Formula, Space group, Case, Method, Remark, Result, expt.
carbon, "R-3m, #166", -1% biaxial strain in the (0001) plane, HSE06, -, calculated band-gap energy 0.00 eV, unstrained C (phase not stated): band gap 5.47 eV (300 K)
Fe3Ir4Ni2Si3, "P-3m1, #164", -, WC, "doubtful: the average over energy may be far from the value at the Fermi level itself, and can even change the other way", density of states within about 0.4 eV of the Fermi energy 0.828 states/eV per atom, -
AuBr, P42/ncm, -, PBE+D3(BJ), doubtful, average nearest-neighbor distance 2.505 angstrom; lattice parameter c 12.45 angstrom; shortest Au–X distance (X any atom) 2.505 angstrom, "a = 4.296, c = 12.146 Å (diffraction)"
copper dioxide, "Cmcm, #63", -, PBE+D3(BJ), -, average volume per atom 9.7 A^3/atom, CuO2 (Fmmm): volume 18.93 Å³/atom (diffraction)
MgCdZnO3, "P3m1, #156", -2% biaxial strain in the (11-20) plane, PBE+D3(BJ), doubtful, hole eff. mass (directional harmonic avg.) 1.101 mₑ, -
Sr2CaMoO6, Fm-3m, at 6 GPa, PBE, -, "calculated direct gap Eg,dir 2.218 eV", "Sr2CaMoO6 (P21/c) at ambient pressure: optical gap 2.7 eV (at room temperature, from the onset of optical absorption)"
WVO4, "P-42_1m, #113", -, PBE, -, density of states within about 0.4 eV of the Fermi energy 0.387 states/eV per atom; spin polarization near the Fermi level 9.97 %; maximum site-projected spin moment 0.514 μB, -
cubic strontium tin oxide, -, at 5 GPa, LDA, -, average volume per atom 12.8 A^3/atom, SrSnO3 (Pnma) at ambient pressure: volume 13.07 Å³/atom (diffraction)